{"compound": "Sc5GaN6", "space_group": "P4/mmm, tetragonal", "method": "DFT-r2SCAN", "lattice parameter a [angstrom]": 3.170, "unit-cell edge length c [angstrom]": 13.36}
{"compound": "LaPdP", "space_group": "P63/mmc, hexagonal", "system": "point defect Zn_{Pd}, substitution level 1/8", "method": "DFT-r2SCAN", "lattice parameter a [angstrom]": 4.242, "unit-cell edge length c [angstrom]": 8.159, "average distance from the dopant site to its 3 nearest neighbors [angstrom]": 2.402, "per-atom volume change ΔV/V0 [%]": 0.305}
{"compound": "BeCN2", "space_group": "I-42d", "system": "As substituting for N, 1 in 24", "method": "DFT-HSE06", "lattice parameter a [angstrom]": 7.933, "unit-cell edge length c [angstrom]": 5.045, "mean distance between the dopant and the closest atom [angstrom]": 1.717, "per-atom volume change ΔV/V0 [%]": 4.803}
{"compound": "La2RhGe", "space_group": "Amm2", "method": "DFT-r2SCAN", "lattice parameter a [angstrom]": 4.327, "length of lattice vector b [angstrom]": 4.402, "unit-cell edge length c [angstrom]": 10.68}
{"compound": "W2As3", "space_group": "C2/m, monoclinic", "method": "DFT-r2SCAN", "lattice parameter a [angstrom]": 13.35, "length of lattice vector b [angstrom]": 3.321, "unit-cell edge length c [angstrom]": 9.610, "lab value": "a = 13.322, b = 3.277, c = 9.593 Å (295 K, powder XRD, on the paper's own axes)"}
{"compound": "Cd3Hg2ZnTe6", "space_group": "Pm", "method": "DFT-r2SCAN", "lattice parameter a [angstrom]": 7.942, "length of lattice vector b [angstrom]": 4.586, "unit-cell edge length c [angstrom]": 11.25}
{"compound": "BaSrSbI", "space_group": "R3m, rhombohedral", "method": "DFT-HSE06", "lattice parameter a [angstrom]": 4.965, "unit-cell edge length c [angstrom]": 24.31}
{"compound": "Cu2ZnGeS2Te2", "space_group": "Fmm2", "system": "In substituting for Ge, 1 in 4", "method": "DFT-r2SCAN", "lattice parameter a [angstrom]": 7.836, "length of lattice vector b [angstrom]": 8.136, "unit-cell edge length c [angstrom]": 11.50, "average distance from the dopant site to its 4 nearest neighbors [angstrom]": 2.618, "per-atom volume change ΔV/V0 [%]": 1.229}
{"compound": "Fe2Co3Ge", "space_group": "P-3m1, trigonal", "method": "DFT-r2SCAN", "lattice parameter a [angstrom]": 4.028, "unit-cell edge length c [angstrom]": 4.952}
{"compound": "Co5B2P", "space_group": "Fmmm", "system": "Fe substituting for Co (4-fold site), 1 in 20", "method": "DFT-r2SCAN", "lattice parameter a [angstrom]": 7.681, "length of lattice vector b [angstrom]": 7.685, "unit-cell edge length c [angstrom]": 9.922, "average distance from the dopant site to its 4 nearest neighbors [angstrom]": 2.241, "per-atom volume change ΔV/V0 [%]": 0.294}
{"compound": "Ni3AuO", "space_group": "Pm-3m, cubic", "method": "DFT-r2SCAN", "lattice parameter a [angstrom]": 3.832}
{"compound": "Fe5Si", "space_group": "P-3m1, trigonal", "system": "point defect Sn_{Si}, substitution level 1/6", "method": "DFT-PBEsol", "lattice parameter a [angstrom]": 3.956, "unit-cell edge length c [angstrom]": 4.851, "average distance from the dopant site to its 8 nearest neighbors [angstrom]": 2.525, "per-atom volume change ΔV/V0 [%]": 2.378}
{"compound": "TiSnPt2S8", "space_group": "P3m1, trigonal", "system": "point defect As_{S} (site 5 of 8), substitution level 1/32", "method": "r2SCAN+rVV10", "lattice parameter a [angstrom]": 3.561, "unit-cell edge length c [angstrom]": 21.71, "average distance from the dopant site to its 3 nearest neighbors [angstrom]": 2.457, "per-atom volume change ΔV/V0 [%]": -1.076}
{"compound": "germanium(IV) nitride", "space_group": "I41/amd, tetragonal", "system": "point defect Pt_{Ge} (6-fold site), substitution level 1/12", "method": "DFT-r2SCAN", "lattice parameter a [angstrom]": 5.844, "unit-cell edge length c [angstrom]": 8.257, "average distance from the dopant site to its 6 nearest neighbors [angstrom]": 2.052, "per-atom volume change ΔV/V0 [%]": 1.422}
{"compound": "W2Mo", "space_group": "C2/m, monoclinic", "system": "point defect Ta_{W} (next to 6 Mo and 2 W), substitution level 1/16", "method": "DFT-r2SCAN", "lattice parameter a [angstrom]": 4.476, "length of lattice vector b [angstrom]": 13.45, "unit-cell edge length c [angstrom]": 3.166, "average distance from the dopant site to its 8 nearest neighbors [angstrom]": 2.760, "per-atom volume change ΔV/V0 [%]": 0.403}
{"compound": "vacancy-ordered double perovskite rubidium hexachloroplatinate(IV)", "system": "point defect Cs_{Rb}, substitution level 1/8", "method": "DFT-r2SCAN", "lattice parameter a [angstrom]": 10.03, "average distance from the dopant site to its 12 nearest neighbors [angstrom]": 3.598, "per-atom volume change ΔV/V0 [%]": 1.361}